HSE06 predicts that orthorhombic Hf3GeC (Cmcm, #63) has a formation energy per atom of -0.87 eV atom⁻¹.
Measurements on Ca2BN2Cl (Pnma) find a volume of 16.94 Å³/atom (diffraction). r2SCAN gives Ca2BN2Cl (R-3m) an average volume per atom of 17.6 Å^3/atom.
HSEsol predicts that Mg5Se2Te3 (I-4m2) (+1.6% uniaxial strain along [001]) has a calculated band-gap energy of 2.86 eV.
MS1 gives orthorhombic Mg2Al2O5 (Ima2, #46) a formation energy per atom of -2.94 eV atom⁻¹.